Simulation summary

When CsBrF (I4/mmm) is calculated with SG4, the volume is 30.8 Å³/atom.
When orthorhombic TaNbRu<sub>3</sub> (Cmcm, #63) is calculated with DFT (PBEsol), the bulk modulus is 252 GPa.
When orthorhombic SnGe<sub>5</sub> (Imm2, #44) is calculated with rSCAN, the volume is 24.9 Å³/atom.
When tetragonal Fe<sub>3</sub>N<sub>2</sub> (I4/mmm, #139) (+1.5% strain along [100], no Poisson relaxation) is calculated with PBEsol+SOC (remark: not the ground state), the net magnetic moment is 0.00 μB/atom.
We ran DFT (r2SCAN) on hexagonal MoIr<sub>3</sub> (P6<sub>3</sub>/mmc, #194) and found that its density of states within about 0.2 eV of the Fermi level is 0.572 states/eV per atom.
We ran DFT (PBEsol) on rock-salt TlCl (Fm-3m) and found that its computed smallest direct gap is 2.088 eV. Experimentally, TlCl (Pm-3m) has a smallest direct gap of 3.42 eV.
We ran DFT (LDA) on cubic ZrCuIn (F-43m, #216) and found that its volume is 18.8 Å³/atom.
When H3SBr (R3m) (+1.5% uniaxial strain along [1-100]) is calculated with HSE06+D3 (remark: without LO-TO splitting), the highest zone-center phonon frequency is 2249 cm-1.
When tetragonal LuNi<sub>2</sub>Si<sub>2</sub> (I4/mmm, #139) is calculated with PET-OMat-S (machine-learned potential), the volume is 14.5 Å³/atom.
We ran RPA@r2SCAN on orthorhombic KNO<sub>2</sub> (Imm2, #44) and found that its formation energy is -0.96 eV/atom. Measurements on KNO2 (phase not stated) find a formation enthalpy of -88.5 kcal/mol (298 K).
We ran SevenNet-0+D3(BJ) (machine-learned potential) on trigonal BaSnSeO<sub>6</sub> (P312, #149) and found that its formation energy is -1.68 eV/atom.
When rhombohedral ScGaCO (R-3m, #166) is calculated with hybrid DFT (HSE06), the computed band gap is 1.39 eV.
We ran PET-OMAD-S (machine-learned potential) on rhombohedral Be<sub>3</sub>CdZn<sub>3</sub>S<sub>7</sub> (R3m, #160) and found that its formation energy is -0.85 eV/atom.
When cubic Na<sub>2</sub>TaBiO<sub>6</sub> (Fm-3m, #225) is calculated with hybrid DFT (HSE06), the computed smallest direct gap is 2.577 eV.
We ran DFT (r2SCAN) on RbPCl6 (C2/m) and found that its mean electron effective mass is 0.97 m_e.
We ran hybrid DFT (HSE06) on rhombohedral AgIn<sub>2</sub> (R-3m, #166) and found that its volume is 23.3 Å³/atom. As measured, AgIn2 (I4/mcm) has a volume of 22.17 Å³/atom (diffraction).
When monoclinic HPbSeCl (C2/m, #12) (under biaxial strain of +3% in the (001) plane) is calculated with DFT (LDA) (remark: without LO-TO splitting), the highest zone-center phonon frequency is 2209 cm-1.
When orthorhombic Cu<sub>2</sub>GeS<sub>2</sub>Se (Imm2, #44) is calculated with DFT (PBEsol), the bulk modulus is 81 GPa.
When orthorhombic Ag<sub>3</sub>NbO<sub>4</sub> (Imm2, #44) is calculated with hybrid DFT (HSE06), the computed smallest direct gap is 1.869 eV.
We ran hybrid DFT (HSE06) on rhombohedral PtNiGe<sub>2</sub>Si<sub>2</sub> (R-3m, #166) and found that its density of states within about 0.2 eV of the Fermi level is 0.264 states/eV per atom.
We ran r2SCAN+rVV10 on rhombohedral Zr<sub>2</sub>W<sub>2</sub>C<sub>3</sub> (R-3m, #166) and found that its density of states within about 0.2 eV of the Fermi level is 0.347 states/eV per atom.
When MnPd2Pb (Fm-3m) (on the lattice of MnPd2Sn) is calculated with DFT (r2SCAN), the net magnetic moment is 1.10 μB/atom.
We ran DFT (r2SCAN) on Cu2O (P43212) and found that its formation energy is -0.34 eV/atom. Measurements on Cu2O (α) find a formation enthalpy of -166.69 kJ/mol, or -0.57588 eV/atom (298 K).
When tetragonal In<sub>2</sub>B<sub>3</sub>N<sub>5</sub> (I-4m2, #119) is calculated with TM, the volume is 9.0 Å³/atom.
We ran DFT (PBEsol) on trigonal Ga<sub>5</sub>AlSb<sub>5</sub>As (P3m1, #156) and found that its bulk modulus is 54 GPa.
We ran optB88-vdW on monoclinic Zr<sub>6</sub>AlGa<sub>2</sub>C<sub>3</sub> (C2/m, #12) and found that its volume is 17.2 Å³/atom.
When trigonal Mg<sub>2</sub>HgZnS<sub>4</sub> (P3m1, #156) is calculated with DFT (PBEsol) (remark: doubtful), the mean electronic relative permittivity is 5.726, the mean lattice thermal conductivity at 300 K is 3.852 W/(m K), the lattice thermal conductivity across the c axis at 300 K is 5.101 W/(m K), the lattice thermal conductivity along the c axis at 300 K is 1.354 W/(m K), the mean lattice thermal conductivity at 300 K with a single isotope of each element is 3.948 W/(m K) and the long-wavelength refractive index (mean over directions) is 2.393.
We ran DFT (PBEsol) on tetragonal ScTiZn<sub>4</sub>Al<sub>2</sub> (P4/mmm, #123) and found that its volume is 15.2 Å³/atom.
We ran DFT (PBEsol) on SnPb3S8 (P422) and found that its transverse speed of sound in a polycrystal is 2.000 km/s and its elastic Debye temperature is 235.8 K.
When tetragonal ordered Rb<sub>0.5</sub>Li<sub>0.5</sub>Cl (P4/nmm, #129) is calculated with DFT (PBEsol), the formation energy is -1.94 eV/atom.
We ran r2SCAN+rVV10 on rhombohedral Co<sub>4</sub>P<sub>4</sub>Se<sub>3</sub>S (R3, #146) and found that its mean electron effective mass is 4.09 m_e.
When BaScS2F (P4/mmm) is calculated with hybrid DFT (HSE06), the computed smallest direct gap is 2.641 eV.